Simulation summary

[HSE06@PBE] Ca6SnO8 in Fm-3m: calculated band gap = 5.0 eV
[r²SCAN+rVV10] GeBi3InSe7 in P3m1 (remark: doubtful): mean electron mass = 0.18 electron masses
[GW (G0W0@PBEsol)] CuPt-type InAlP2: calculated band gap = 2.0 eV [lab value: Al0.5In0.5P (alloy, F-43m): smallest direct gap 2.69 eV (film, 5 K)]
[MACE-MPA-0 (machine-learned potential)] W4HfCN4 in R3m: volume = 11 Å³ per atom
[GFN1-xTB (tight binding)] Si3Ge5 in P3m1: volume = 23 Å³ per atom
[GGA-PBEsol] Ba2TiTaO6 in P4/mmm: density = 7.581 g/cm³, mean distance to the nearest neighbour = 2.165 Å, lattice constant a = 4.032 Å, lattice constant c = 8.078 Å, mean distance from the Ti site to its 6 nearest neighbours = 2.023 Å
[PET-OMat-S (machine-learned potential)] WSiC2 in P-4m2: volume = 12 Å³ per atom
[revPBE] Cd2SeTe in P-4m2: volume = 34 Å³ per atom
[HSE] Na4MgTe2Cl2 in I4/mmm, -2.25% uniaxial strain parallel to [110] (remark: doubtful: the step to a band edge, which was taken from another method's bands, may not hold here): calculated band gap = 1.3 eV
[PW91] h-boron nitride: calculated smallest direct gap = 3.555 eV [lab value: BN (hexagonal (layered), P63/mmc): smallest direct gap 6.42 eV (film, 300 K, photocurrent excitation spectroscopy)]
[PET-OMat-S (machine-learned potential)] BAl3As4 in Amm2, Imm2 site ordering: energy relative to the Amm2 order = 0.343 meV/atom
[DFT-LDA] elemental selenium (Se) in Pm-3m: density of states within about 0.2 eV of the Fermi level = 0.478 states/eV per atom, mean Fermi velocity = 16.43 10⁵ m/s
[PBE+U] Sr5V2InO10 in I4/mmm: volume = 15 Å³ per atom
[r²SCAN] Ca6BiSbN2 in Fm-3m: hole mass (harmonic mean over directions) = 0.187 m_e
[r²SCAN+rVV10] WTi3Si3Ge in Pm, -1.2% biaxial strain parallel to (001): density of states within about 0.2 eV of the Fermi level = 0.426 states/eV per atom
[GGA-PBEsol] FeCoSi4 in R-3m, -1.2% biaxial strain parallel to (0001): density of states within about 0.2 eV of the Fermi level = 0.590 states/eV per atom, mean in-plane stress, positive in tension = -2.973 GPa
[PW91] Zr3SnO8 in R-3: calculated smallest direct gap = 3.545 eV
[GGA-PBE] tetragonal barium metatitanate, +1.5% biaxial strain in (001), no Poisson relaxation: calculated band gap = 1.7 eV [lab value: unstrained BaTiO3 (tetragonal, P4mm): band gap 3.2 eV]
[r²SCAN] RuCoSi4 in R-3m, under an applied pressure of 10 GPa: volume = 13 Å³ per atom
[GGA-PBEsol] antimonyl bromide (SbOBr), 2D sheet: mean in-plane Young's modulus of the sheet = 51.62 N/m
[GGA-PBE] SnSiO4 in F-43m: mean electron mass = 0.46 electron masses
[SCAN] SbInNi2O6 in R3, +3% biaxial strain parallel to (0001): largest spin moment on one atom = 1.636 μB [lab value: SbInNi2O6 (R3): ordered moment 1.89 μB (for Ni, at 1.7 K, by neutron diffraction, on a powder)]
[PBE+D3(BJ)] W3MoTeSe7 in Pm, -1.5% biaxial strain parallel to (001): volume = 21 Å³ per atom
[SevenNet-l3i5 (machine-learned potential)] cobaltous fluoride (CoF2) in P42/mnm, -1.6% biaxial strain parallel to (001): volume = 12 Å³ per atom [lab value: unstrained CoF2 (P42/mnm): volume 11.68 Å³/atom (293 K, diffraction)]
[GGA-PBEsol] Sr2HfTiO6 in I4/m (remark: doubtful): hole mass (harmonic mean over directions) = 1.877 m_e
[GGA-PBEsol] InGa3As4 in Cc: volume = 24 Å³ per atom
[AM05] SnGeSi2O8 in Pmmm, +1.5% uniaxial strain along [010], other dimensions held: mean electron mass = 0.29 electron masses
[GGA-PBEsol] InGaAlAs3 in Cm: volume = 24 Å³ per atom
[B3LYP] ilmenite-type silver metaantimonate: calculated smallest direct gap = 2.074 eV [lab value: AgSbO3 (Fd-3m): band gap 2.3 eV (powder, spectroscopic ellipsometry)]
[GGA-PBEsol] Ni2Cu5 in C2/m: density of states within about 0.2 eV of the Fermi level = 0.520 states/eV per atom
[MACE-MPA-0 (machine-learned potential)] NaZnHBr2 in Pmmm: volume = 20 Å³ per atom
[PET-OMAD-S (machine-learned potential)] InSe, sheet, -0.75% biaxial strain in its plane: energy relative to the unstrained cell = 0.828 meV/atom, mean in-plane stress, positive in tension = -0.516 N/m